PET-OMAD-S (machine-learned potential) predicts that InGa₂NAs₂ (Imm2) (remark: without LO-TO splitting) has a highest Γ-point phonon frequency of 435 1/cm.
PET-MAD-S 1.6 (machine-learned potential) predicts that Zr2ZnAl3 (R-3m) (remark: without LO-TO splitting) has a highest Γ-point phonon frequency of 457 1/cm.
DFT-r2SCAN gives Li₂YO₆I (R-3) (at 12 gigapascals) (remark: without LO-TO splitting) a highest Γ-point phonon frequency of 816 1/cm.
DFT-r2SCAN gives NaGaVO₄ (I-4) (remark: without LO-TO splitting) a highest Γ-point phonon frequency of 828 1/cm.
DFT-PBEsol gives YSc2InN4 (Cmmm) (+1% biaxial strain in the (001) plane) (remark: without LO-TO splitting) a highest Γ-point phonon frequency of 613 1/cm.
DFT-PBEsol predicts that Ca3CdO4 (Pmmm) (-1.5% biaxial strain in the (001) plane, other dimensions held) (remark: without LO-TO splitting) has a highest Γ-point phonon frequency of 466 1/cm.
DFT-PBEsol gives CsKRb₂Li₄Te₄ (I4mm) ((001) biaxial strain, ε = -0.75%) (remark: without LO-TO splitting) a highest Γ-point phonon frequency of 324 1/cm.
r2SCAN+D3(BJ) gives Na₂ZnCl₄ (Cmmm) (remark: without LO-TO splitting) a highest Γ-point phonon frequency of 248 1/cm.
DFT-PBEsol gives CaAgMgSi2 (I-4m2) (remark: without LO-TO splitting) a highest Γ-point phonon frequency of 457 1/cm.
rVV10 predicts that SnVTe₄ (P-6m2) (remark: without LO-TO splitting) has a highest Γ-point phonon frequency of 263 1/cm.
DFT-PBEsol predicts that Ta2WCo (Fm-3m) (on the lattice of Ta2WRu) (remark: without LO-TO splitting) has a highest Γ-point phonon frequency of 189 1/cm.
optPBE-vdW predicts that rock-salt GaTe (Fm-3m) (+2.25% biaxial strain in the (001) plane, other dimensions held) (remark: without LO-TO splitting) has a highest Γ-point phonon frequency of 76 1/cm. Experimentally, unstrained GaTe (monoclinic layered, C2/m) has a highest zone-centre phonon of 280 cm⁻¹ (300 K, Raman spectroscopy).
PET-OMat-S (machine-learned potential) gives Zn7S3Te4 (Imm2) (remark: without LO-TO splitting) a highest Γ-point phonon frequency of 305 1/cm.
DFT-r2SCAN predicts that KNa2BiBr6 (R3) (remark: without LO-TO splitting) has a highest Γ-point phonon frequency of 166 1/cm.
PET-OMat-S (machine-learned potential) predicts that Mn₂InB₂ (Cmmm) (remark: without LO-TO splitting) has a highest Γ-point phonon frequency of 883 1/cm.
MACE-MPA-0 (machine-learned potential) gives MgAu₃B (Amm2) (remark: without LO-TO splitting) a highest Γ-point phonon frequency of 462 1/cm.
DFT-PBEsol predicts that AgTeO (P1) (remark: without LO-TO splitting) has a highest Γ-point phonon frequency of 619 1/cm.
DFT (LDA) predicts that Pb₇Si (R3m) (remark: without LO-TO splitting) has a highest Γ-point phonon frequency of 275 1/cm.
DFT-r2SCAN gives CdBiSbTe (R3m) (remark: without LO-TO splitting) a highest Γ-point phonon frequency of 164 1/cm.
DFT-r2SCAN predicts that La2GeMoO8 (I-4) (remark: without LO-TO splitting) has a highest Γ-point phonon frequency of 901 1/cm.
DFT-r2SCAN gives Nb₄Mo₃Pt (Pmmm) (remark: without LO-TO splitting) a highest Γ-point phonon frequency of 255 1/cm.
DFT-HSE06 gives Ti₃Mg₅ (Pmmm) (at the lattice parameters of Ti₃In₅) (remark: without LO-TO splitting) a highest Γ-point phonon frequency of 293 1/cm.
DFT-PBEsol gives Ca₂SnO₄ (Pbam) (remark: without LO-TO splitting) a highest Γ-point phonon frequency of 600 1/cm.
HSE06+D3 gives SiBiS3 (P-31m) (remark: without LO-TO splitting) a highest Γ-point phonon frequency of 599 1/cm.
rVV10 gives ordered BeBr₁.₅I₀.₅ (Cm) (at the lattice parameters of Be₂Cl₃I) (remark: without LO-TO splitting) a highest Γ-point phonon frequency of 561 1/cm.
DFT-PBEsol gives Y₂NBi (P4/nmm) (remark: without LO-TO splitting) a highest Γ-point phonon frequency of 503 1/cm.
DFT-r2SCAN predicts that BaSbO₃ (R-3) ((11-20) biaxial strain, ε = -0.75%) (remark: without LO-TO splitting) has a highest Γ-point phonon frequency of 612 1/cm. Measurements on unstrained BaSbO3 (breathing-distorted cubic perovskite, Fm-3m) find a highest zone-centre phonon of 672 cm⁻¹ (powder, Raman scattering).
DFT (LDA) predicts that Cs₂MgI₂Cl₂ (I4/mmm) (remark: without LO-TO splitting) has a highest Γ-point phonon frequency of 225 1/cm.
DFT-HSE06 gives Cu₂CdSiS₂Se₂ (Fmm2) (at 2 gigapascals) (remark: without LO-TO splitting) a highest Γ-point phonon frequency of 494 1/cm.
DFT-r2SCAN predicts that NbPt₄ (I4/m) (remark: without LO-TO splitting) has a highest Γ-point phonon frequency of 171 1/cm.
DFT-r2SCAN predicts that InGaAlN3 (Pmm2) (remark: without LO-TO splitting) has a highest Γ-point phonon frequency of 745 1/cm.
MACE-MPA-0 (machine-learned potential) predicts that ordered Si₀.₅Ge₀.₁Sn₀.₄ (R3m) (at 4 gigapascals) (remark: without LO-TO splitting) has a highest Γ-point phonon frequency of 443 1/cm.